Simulation summary

Ru5InAl4 (space group P4/mmm) by r2SCAN meta-GGA → computed E_g 0.00 eV
HfAu5 (space group Cmmm), using the HfRh5 cell parameters by HSEsol → computed E_g 0.00 eV
NdIr2Cd (space group Pmma), using the NdCo2Cd cell parameters by HSE12s → near-Fermi-level density of states (DOS, window half-width ≈ 0.2 eV) 0.449 states/eV per atom
Ir3Fe (space group Cmcm) by DFT (PBEsol) → lattice parameter a 5.379 Å, b lattice parameter 9.297 Å, cell parameter along the c axis 4.273 Å, density ρ 19.66 g/cm^3, average nearest-neighbor distance 2.623 Å, minimum first-shell coordination distance d_min of Ir 2.623 Å; vs measured: Ir3Fe (chengdeite, Pm-3m): density = 19.3 g/cm³ (X-ray density)
CuCoBr2I2 (space group P1) by r2SCAN meta-GGA → transverse acoustic velocity v_T in polycrystalline form 0.991 km/s, θ_D from the mean sound velocity 102.9 K
YGe2 (space group I4/mmm) by r2SCAN meta-GGA → computed E_g 0.00 eV; vs measured: YGe2 (phase not stated): band gap = 0 eV (a metal, no gap)
cubic germanium telluride by r2SCAN meta-GGA → average volume per atom 26.7 Å3/atom; vs measured: volume = 26.81 Å³/atom (diffraction)
MgTi3C (space group Pm-3m) by HSE06 hybrid DFT → near-Fermi-level density of states (DOS, window half-width ≈ 0.2 eV) 0.395 states/eV per atom
Fe4Pt5Ni (space group P4/mmm) by EAM (force field) → isotropic shear modulus μ (Hill approximation) 56.85 GPa, Young's modulus E in the Hill approximation 156.6 GPa, elastic constant C11 315.5 GPa, elastic constant C12 145.3 GPa, elastic constant C13 194.5 GPa, elastic constant C33 228.4 GPa
CsUF6 (space group R-3) by SOGGA → net spin moment 0.12 μ_B/atom
HfZr2In (space group P4/mmm) by PET-OMat-S (machine-learned potential) → elastic constant C44 66.94 GPa, ν (Hill average) 0.270, longitudinal sound speed in the polycrystalline material 4.236 km/s, transverse acoustic velocity v_T in polycrystalline form 2.377 km/s, θ_D from the mean sound velocity 280.2 K
orthorhombic tridymite (SiO2) (space group C2221), +2.4% biaxial strain in the (010) plane, other dimensions held by HSE06+BSE → electron–hole binding energy of the lowest direct excitonic state 1.409 eV, BSE refractive index at 589 nm 1.519; vs measured: unstrained SiO2 (quartz): refractive index = 1.544 (at 589 nm, uniaxial crystal); unstrained SiO2 (α-quartz, P3121): exciton binding energy = 0.6 eV (single crystal, approximate, absorption edge minus first exciton peak)
AuNCO (space group R-3) by OFR2 (remark: doubtful: it includes the strain energy of another functional's geometry) → ΔE_f 0.41 eV atom⁻¹
Pb3CdSe2Te2 (space group R-3m), +1.5% biaxial strain in the (11-20) plane by r2SCAN meta-GGA → electron effective mass m* 0.17 m0
Cu3BiS4 (space group I-42m) by DFT (PBEsol) → average volume per atom 19.7 Å3/atom
rhombohedral graphite (carbon), +1.5% axial strain in the [11-20] direction by r2SCAN+rVV10 → average volume per atom 8.9 Å3/atom; vs measured: unstrained C (R-3m): volume = 8.74 Å³/atom (diffraction)
TiPd2 (space group I4/mmm), under 15 GPa by PET-OMAD-S (machine-learned potential) → average volume per atom 13.9 Å3/atom
MgAl2GeN4 (space group I-42m) by SG4 → lowest optical phonon frequency at Γ (imaginary shown as negative) 278.5 cm^-1, orientationally averaged electronic relative permittivity ε_r,∞ 4.919, long-wavelength index of refraction (isotropic average) 2.218, Δn (n_e − n_o) 0.051
SrMoS3 (space group Pm-3m) by r2SCAN meta-GGA → lattice parameter a 4.753 Å, density ρ 4.327 g/cm^3, average nearest-neighbor distance 2.573 Å, minimum first-shell coordination distance d_min of Mo 2.376 Å, largest Mo–ligand distance in the first coordination shell 2.376 Å
NiAgCuAl (space group Pmmm) by MACE-MPA-0 (machine-learned potential) → ΔE_f -0.14 eV atom⁻¹
Lu2InGa (space group P4/mmm) by HSE06 hybrid DFT (remark: doubtful) → near-Fermi-level density of states (DOS, window half-width ≈ 0.2 eV) 0.405 states/eV per atom, mean Fermi speed 5.862 10⁵ m/s
Y3Cd2Al7 (space group R-3m) by vdW-DF2 → average volume per atom 21.4 Å3/atom
Cr3Ni (space group Pm-3n), +1% (001) biaxial strain by r2SCAN+rVV10 → near-Fermi-level density of states (DOS, window half-width ≈ 0.2 eV) 1.411 states/eV per atom, strain energy per atom 3.725 meV/atom, ⟨σ_∥⟩ (tension positive) 5.415 GPa
LuCoAl4 (space group Cmcm) by PET-OMat-S (machine-learned potential) → bulk modulus K 96 GPa
Ni7PtSn8 (space group P-3m1), -0.75% axial strain in the [1-100] direction by r2SCAN meta-GGA → near-Fermi-level density of states (DOS, window half-width ≈ 0.4 eV) 0.438 states/eV per atom, strain energy per atom 0.316 meV/atom, uniaxial tensile stress (negative in compression) -0.827 GPa
corundum-type Mg4Ta2O9, +1.5% (0001) biaxial strain by DFT-LDA → computed smallest valence-to-conduction band gap at the same k-point 4.059 eV
Sb2S3 (antimony trisulfide), two-dimensional (2D) nanosheet, uniaxial strain of -0.8% parallel to the shortest primitive vector by HSE06@PBE → computed E_g 2.07 eV
Ni3Ag (space group I4/mmm) by DFT (PBEsol) → net spin moment 0.38 μ_B/atom
TlNiInF6 (space group P312), using the TlNiGaF6 cell parameters by optB88-vdW → computed E_g 1.64 eV
MgCoNi2B (space group P4/mmm) by DFT (PBEsol) → average volume per atom 11.0 Å3/atom
Ti2WAl2 (space group C2/m), +2.4% (001) biaxial strain by rSCAN → near-Fermi-level density of states (DOS, window half-width ≈ 0.2 eV) 0.736 states/eV per atom
Cd2SeS (space group Pmc21) by AM05 → computed smallest valence-to-conduction band gap at the same k-point 0.829 eV